Computed values

## PtSi4C4Sn in P3m1, no. 156, (11-20) biaxial strain, ε = +1%
BLYP results
mean atomic volume: 13.9 Å^3/atom

## YRhAgZn in F-43m, no. 216
HSE06 results
mean atomic volume: 18.2 Å^3/atom

## MgGeAs2O8 in C2/m, no. 12
PBEsol results
mean atomic volume: 11.4 Å^3/atom

## L10 FeCo in P4/mmm, no. 123
MACE-MPA-0 (machine-learned potential) results
mean atomic volume: 11.7 Å^3/atom
expt.: FeCo (Pm-3m): volume 11.66 Å³/atom (diffraction)

## 3R-TaS2, uniaxial [0001] strain of -3%
r2SCAN+D3(BJ) results
mean atomic volume: 18.9 Å^3/atom
expt.: unstrained TaS2 (Fmm2): volume 35.06 Å³/atom (diffraction)

## ferroelectric LiNbO3 in R3c, no. 161, (11-20) biaxial strain, ε = -0.5%
r²SCAN results
mean atomic volume: 10.5 Å^3/atom
expt.: unstrained LiNbO3 (R3c): volume 10.61 Å³/atom (293 K, diffraction)

## Ti3Co6NiPt2 in C2/m, no. 12
PBEsol results
mean atomic volume: 12.0 Å^3/atom

## BaYF5 in P4/mmm, no. 123, (001) biaxial strain, ε = -0.75%
r²SCAN results
mean atomic volume: 14.0 Å^3/atom

## Mg2AlNO2 in Cmc21
PBE0 results
mean atomic volume: 11.4 Å^3/atom

## La2SeF2Cl2 in R-3m, no. 166, uniaxial [1-100] strain of -2.4%
r2SCAN+D3(BJ) results
mean atomic volume: 22.4 Å^3/atom

## MoIr3 in P63/mmc
r2SCAN-L results
mean atomic volume: 14.7 Å^3/atom
expt.: volume 14.29 Å³/atom (diffraction)

## In2AlGaTeSe3 in Cm, no. 8
PET-MAD-S 1.6 (machine-learned potential) results
mean atomic volume: 28.9 Å^3/atom

## Mg4AuIn in I422, no. 97
HSE06 results
mean atomic volume: 22.1 Å^3/atom

## Al4NAsSb2 in R3m, no. 160
r²SCAN results
mean atomic volume: 22.7 Å^3/atom

## ZrTi2SnS8 in P2/m, no. 10, (001) biaxial strain, ε = -0.75%
GFN1-xTB (tight binding) results
remark: doubtful: it relaxed to a cell whose proportions differ from the given one's by over 8%
mean atomic volume: 17.8 Å^3/atom

## In2AlN2Sb in P3m1
r2SCAN+SOC results
mean atomic volume: 19.1 Å^3/atom

## Zr2N in P-3m1, no. 164
SevenNet-0 (machine-learned potential) results
mean atomic volume: 16.5 Å^3/atom

## Cs3RbAs4H4 in P1, no. 1, at a pressure of 1 GPa
HSE06 results
mean atomic volume: 27.0 Å^3/atom

## Cu3VSSe3 in R3m, no. 160
HSE06 results
mean atomic volume: 22.1 Å^3/atom

## GaAl2N3 in P3m1, no. 156, (0001) biaxial strain, ε = -1%
PBEsol results
mean atomic volume: 10.6 Å^3/atom

## D023 Pd3In, (100) biaxial strain, ε = -2%
OFR2 results
mean atomic volume: 15.5 Å^3/atom

## K2Tl2SeS3 in Fmm2, no. 42
LDA results
mean atomic volume: 24.9 Å^3/atom

## Cs2VI3F in Immm, no. 71, uniaxial [010] strain of +1%
HSE06 results
mean atomic volume: 37.8 Å^3/atom

## B2 ScRu in Pm-3m
r²SCAN results
mean atomic volume: 16.3 Å^3/atom
expt.: volume 16.43 Å³/atom (diffraction)

## Ti2W in C2/m, no. 12
SevenNet-l3i5 (machine-learned potential) results
mean atomic volume: 16.3 Å^3/atom

## Ti4Al3 in P6/mmm
HSE12s+SOC results
mean atomic volume: 16.0 Å^3/atom

## MgInAlSeS3 in P1, no. 1
r²SCAN results
mean atomic volume: 24.9 Å^3/atom

## Fr5HBr4 in I4/m, no. 87
optPBE-vdW results
mean atomic volume: 49.1 Å^3/atom

## In2CuO4 in P4/ncc
r²SCAN results
remark: not the ground state
mean atomic volume: 12.0 Å^3/atom
expt.: In2CuO4 (I4/mmm): volume 13.51 Å³/atom (diffraction)

## C3H12GaN in R3m, no. 160
PET-MAD-S 1.6+D3(BJ) (machine-learned potential) results
mean atomic volume: 9.6 Å^3/atom
expt.: volume 9.78 Å³/atom (150 K, diffraction)

## Ta7Cr in Cmmm
r²SCAN results
mean atomic volume: 17.3 Å^3/atom

## ZnGeP2 in P-4m2
r²SCAN results
mean atomic volume: 19.8 Å^3/atom
expt.: ZnGeP2 (I-42d): volume 20.05 Å³/atom (diffraction)